First-principles data

Formula & Symmetry & System & Functional & Remark & Calculated E$_{gap}$ [eV] & expt. \\
\hline
wurtzite boron nitride (10$\bar{1}$0) & - & 4.4 Å film & DFT-HSE06 & - & 5.60 & bulk BN (hexagonal, P63/mmc): band gap 6.4 eV (approximate) \\
VWSi4 & Cmmm & (100) surface, 11.2 Å film & DFT-r2SCAN & - & 0.00 & - \\
In3GaN4 & Cm & (010) surface, 8.7 Å film & DFT-PBE & - & 0.50 & - \\
trigonal InGa$_{2}$Sb$_{2}$Bi & P3m1 & - & DFT-PBEsol & - & 0.00 & - \\
orthorhombic ordered Ca$_{0.5}$Sr$_{0.5}$ZrO$_{3}$ & Amm2 & - & DFT-HSE06 & - & 5.17 & - \\
hexagonal ordered In$_{0.5}$Ga$_{0.5}$Se & P6$_{3}$mc & 2D sheet, 3 layers & optB88-vdW & - & 0.79 & - \\
tetragonal intermetallic Fe$_{4}$Ni (001) & I4/mmm & 7.1 Å film & revPBE & - & 0.00 & - \\
orthorhombic Ge$_{2}$Si (001) & Cmcm & 16.4 Å film, hydrogen-capped & DFT-PBE & - & 0.28 & - \\
trigonal MnCl$_{3}$ (manganese(III) chloride) & P3$_{2}$12 & 2D sheet, 1 layer & DFT-HSE06 & not the ground state & 1.97 & - \\
hexagonal intermetallic ScNb (11$\bar{2}$0) & P$\bar{6}$m2 & 9.2 Å film & DFT-PBE & - & 0.00 & - \\
B1 scandium nitride & - & - & DFT-HSE06 & - & 0.90 & band gap 0.9 eV \\
In$_{6}$Te$_{3}$Se$_{2}$S & - & 2D sheet & DFT-r2SCAN & - & 1.78 & - \\
hexagonal ordered GaTe$_{0.5}$Se$_{0.5}$ & P6$_{3}$mc & 2D sheet, 2 layers & PBE+D3(BJ) & - & 0.94 & GaTe0.5Se0.5 (alloy, monoclinic, C2/m): band gap 1.8 eV (nanostructure, photoluminescence) \\
Ge3Sn3N8 & R-3m & - & HSE03 & - & 1.56 & - \\
monoclinic sodium indium cobalt oxide (Na$_{3}$In$_{2}$CoO$_{6}$) & C2/m & - & DFT-HSE06 & - & 4.05 & - \\
monoclinic CdAl$_{2}$Se$_{4}$ (cadmium aluminum selenide) & C2 & - & PBEsol+D3 & - & 2.21 & CdAl2Se4 (I-4): band gap 2.95 eV (single crystal, 295 K, transmittance and reflectance) \\